DFT results

Ta (Im-3m)
functional: DFT (PBE)
Poisson's ratio (Voigt–Reuss–Hill average): 0.345
longitudinal acoustic velocity (polycrystalline average): 4.185 km s⁻¹
transverse elastic wave velocity in the polycrystal: 2.034 km s⁻¹
θ_D from elastic constants: 258.2 K
lab value: Poisson's ratio 0.34 (polycrystal, annealed, commercial purity), longitudinal speed of sound 4.1 km/s (polycrystal, 293 K), transverse speed of sound 2.066 km/s (cubic, 0 K), Debye temperature 230 K (bcc, calorimetric)

cubic ZnNi₄Zr (F4̄3m, #216), neutral Zr_Zn center, 24-atom cell, μ_i = μ_i(pure element)
functional: DFT (PBEsol)
formation energy E_f: -0.03 eV

trigonal NbSeTe (P3̄m1, #164), two-dimensional structure, layer count 5
functional: PBE+rVV10L
density of states within about 0.2 eV of the Fermi energy: 1.003 states/eV per atom

rhombohedral ZnV₃Zr₂ (R3̄m, #166)
functional: PET-OMat-S (machine-learned potential)
volume per atom: 16.7 A^3/atom

cassiterite (SnO₂)
functional: PET-OMAD-S (machine-learned potential)
volume per atom: 12.2 A^3/atom
lab value: volume 11.91 Å³/atom (diffraction)

trigonal GaIn₂As₂Sb (P3m1, #156)
functional: revPBE
density of states within about 0.4 eV of the Fermi energy: 0.068 states/eV per atom

triclinic AlGa₃In₂As₃P₃ (P1, #1)
functional: GFN1-xTB (tight binding)
incompressibility: 66 GPa

orthorhombic ZnMg₂O₃ (Immm, #71), neutral Va_Mg center, 30-atom cell, μ_i = μ_i(pure element)
functional: DFT (PBE)
formation energy E_f: 7.15 eV

hexagonal WHfN₂ (P6̄m2, #187), C_N center, 1 of 18 replaced
functional: DFT (PBE)
density of states within about 0.4 eV of the Fermi energy: 0.320 states/eV per atom

tetragonal SnGaCo₂ (P4/mmm, #123), (110) slab, slab thickness = 6.4 Å
functional: DFT (PBE)
density of states within about 0.2 eV of the Fermi energy: 0.897 states/eV per atom
spin polarization around the Fermi energy: -11.11 %
largest local magnetic moment (spin contribution): 0.474 μ_B

trigonal ordered MgS₀.₅Te₀.₅ (P3m1, #156)
functional: DFT (PBEsol)
ε_s: 8.0

ZnSn2O5 (Cmcm), (001) surface, 5.1 Å film
functional: DFT (PBEsol)
conduction band minimum below the vacuum level: 5.97 eV

tetragonal perovskite ZrSrO₃
functional: DFT (PBEsol)
volume per atom: 13.7 A^3/atom
lab value: ZrSrO3 (Pnma): volume 13.79 Å³/atom (diffraction)

Cu3Au-type MnPt₃, (111) slab, slab thickness = 11.3 Å
functional: DFT (PBE)
density of states within about 0.2 eV of the Fermi energy: 0.912 states/eV per atom
spin polarization around the Fermi energy: 7.38 %
largest local magnetic moment (spin contribution): 4.022 μ_B

orthorhombic NiCoB₂ (Pmn2₁, #31), (100) slab, slab thickness = 4.5 Å
functional: r2SCAN+rVV10
density of states at the Fermi energy: 0.635 states/eV per atom

tetragonal WGe₂ (I4/mmm, #139), (001) slab, slab thickness = 16.6 Å
functional: rVV10
vacuum work function: 4.70 eV

Sr2ZrSnO6 (C2/m)
functional: PBE0@PBE
theoretical band gap E_g: 6.65 eV

monoclinic Ge₂CSi₅ (Pm, #6)
functional: DFT (r2SCAN)
remark: doubtful: it includes the strain energy of another functional's geometry
ΔH_mix relative to Ge₃Si₅ (Amm2) and C₃Si₅ (Amm2): 194.3 meV per atom

K3As (P63/mmc), Ca substituting for K (11-fold site), 5.56% Ca
functional: optB86b-vdW
remark: doubtful: the moment doesn't fit the electron count, so bands are partly filled on this k-mesh
total magnetic moment per cell: 0.747 μ_B
largest local magnetic moment (spin contribution): 0.014 μ_B

Rb4AgFeF8 (C2/m), neutral Ag-on-Rb antisite (site 2 of 2), 28-atom cell
functional: r2SCANh
remark: not the ground state
theoretical largest energy gap near the Fermi level: 0.819 eV
theoretical energy gap between occupied and unoccupied states: 0.819 eV
total magnetic moment per cell: 10 μ_B
largest local magnetic moment (spin contribution): 4.036 μ_B

orthorhombic WTaO₄ (Cmmm, #65), Cl_O center (next to 1 Ta and 2 W), 6.25% Cl-doped
functional: DFT (PBEsol)
remark: doubtful: the cells may differ in a second way, such as a distortion that only some of them made, so their differences needn't come from the stated change
density of states within about 0.4 eV of the Fermi energy: 0.343 states/eV per atom

trigonal ordered GaTe₀.₅Se₀.₅ (P3̄m1, #164), two-dimensional structure, layer count 2
functional: LAK
IP: 5.63 eV

tetragonal Pt₂Si
functional: DFT (PBEsol)
density of states within about 0.2 eV of the Fermi energy: 0.248 states/eV per atom
⟨v_F⟩: 10.52 10⁵ m/s

monoclinic AgKSb₂S₄ (C2, #5)
functional: DFT (PBE)
directionally averaged hole effective mass (harmonic mean): 0.569 m₀